GGA-PBEsol run on TaMoPt4 in #47 finished: computed band gap = 0.0 eV
r²SCANh run on MgV2O6 in #12 finished: computed band gap = 3.9 eV
GGA-PBEsol run on LaInF6 in #225, +1% biaxial strain parallel to (001) finished: computed band gap = 6.0 eV
HSE06+D3(BJ) run on Nb3VO10 in #6 finished: computed band gap = 3.3 eV
evGW@r²SCAN run on Cs2RuO2Cl4 in #139 finished: computed band gap = 5.2 eV
r²SCAN+D3(BJ) run on Sc2Te3 in #164 (remark: doubtful: two programs disagree under rev-vdW-DF2) finished: computed band gap = 0.7 eV
GW (G0W0@r²SCAN) run on NaBiHf2O6 in Imm2 finished: computed band gap = 4.3 eV
HISS run on chalcopyrite CuGaS2 in #122 finished: computed band gap = 2.7 eV [experiment: band gap 2.43 eV (chalcopyrite)]
GGA-PBEsol run on Mo2Ru in Cmme finished: computed band gap = 0.0 eV
DD-RSH-CAM run on Cs2Y2S3Te in P3m1, -4.5% biaxial strain in the (0001) plane, other dimensions held finished: computed band gap = 1.5 eV
HSE run on Al3GaP3As in #25 finished: computed band gap = 2.1 eV
LDA run on RbGaBrCl2 in #1 finished: computed band gap = 3.4 eV